First-principles data

When SrCa3Pt (#221) is calculated with PBEsol, the density of states within about 0.4 eV of the Fermi level is 0.670 states/eV per atom. When Sc3Ga2N5 (#71) is calculated with HSE06, the lattice constant a is 3.099 Å, the lattice constant b is 4.442 Å, the lattice constant c is 15.41 Å, the density is 5.391 g/cm³, the mean distance to the nearest neighbour is 2.162 Å and the shortest distance between two atoms is 2.142 Å. When Ge_Ga (site 2 of 2) in InGa2Al3Sb6 (#8) (1 of 6 replaced) is calculated with r2SCAN, the lattice constant a is 14.60 Å, the lattice constant b is 4.424 Å, the lattice constant c is 12.47 Å, the mean distance from the doped site to its 4 nearest neighbours is 2.711 Å and the change in volume per atom is 0.765 %. Experimentally, Ce2S3 (Pnma) has a volume of 24.27 Å³/atom (diffraction). We ran PBEsol on cerium(III) sulfide (#62) and found that its volume is 22.1 Å³/atom. We ran PET-OMat-S (machine-learned potential) on BeTl2SiTe4 (#121) and found that its formation energy is -0.26 eV/atom. When Li2MnBr4 (#65) is calculated with r2SCAN, the calculated widest gap near the Fermi level is 2.868 eV and the calculated gap between filled and empty levels is 2.868 eV. Experimentally, undoped AgAlO2 (3-layer polytype, R-3m) has a band gap of 3.2 eV (powder, diffuse reflectance). When Ga substituting for Al in delafossite AgAlO2 (R-3m) (1 in 7) is calculated with evGW0@r²SCAN, the calculated widest gap near the Fermi level is 2.920 eV and the calculated gap between filled and empty levels is 2.920 eV. We ran MS-B86bl on Si_As in Sc2AsO (#166) (1 of 7 replaced) and found that its density of states within about 0.4 eV of the Fermi level is 0.369 states/eV per atom. When Vac_Ti^{0} in TiVSi4 (#12) (pure-element reservoirs, 36-atom supercell) is calculated with r2SCAN, the formation energy is 2.17 eV. We ran PBEsol+DMFT on MnFe3Co (#44) and found that its largest lasting moment of a d shell in the paramagnet is 0.807 μB, its largest instantaneous moment of a d shell is 2.211 μB and its mass enhancement of the quasiparticles is 1.958. When the (010) surface plane of Ti2W (#11) (slab thickness = 8.9 Å) is calculated with HSE06, the density of states within about 0.2 eV of the Fermi level is 0.752 states/eV per atom. We ran r2SCAN on In_Ti^{0} (13-fold site) in Ti9In3O2 (#164) (pure-element reservoirs, 28-atom supercell) and found that its formation energy is 1.20 eV.